Calculated properties

GGA-PBEsol gives B1 indium(III) nitride (pressure: 10 GPa) a computed min. direct gap of 1.286 eV. In experiments on InN (wurtzite, P63mc) at ambient pressure, the band gap is 0.7 eV (298 K, approximate).
GGA-PBE gives silicon dioxide (I4_1/amd) (pressure: 1.5 GPa) a volume per atom of 8.8 Å^3/atom. Measurements on SiO2 (P3221) at ambient pressure find a volume of 12.56 Å³/atom (diffraction).
LDA predicts that Sc2GaN3 (P-3m1) has a bulk modulus B of 229 GPa.
GGA-PBEsol predicts that InBPSb (R3m) has a formation enthalpy of 0.13 eV per atom.
GGA-PBEsol gives WC-type MoN (P-6m2) a density of states within about 0.2 eV of the Fermi energy of 0.533 states/eV per atom and an average vF of 6.388 10⁵ m/s.
HSE predicts that TiRuIrAl (P4mm) (pressure: 3 GPa) has a computed bandgap energy of 0.00 eV.
PET-OMat-S (machine-learned potential) predicts that Cu2CoAl (P-3m1) (-0.75% axial strain in the [0001] direction) has a volume per atom of 12.4 Å^3/atom.
GGA-PBE predicts that Ba4Cd3Mn2As6 (Cmcm) has a magnetic moment per atom of 0.01 μB/atom.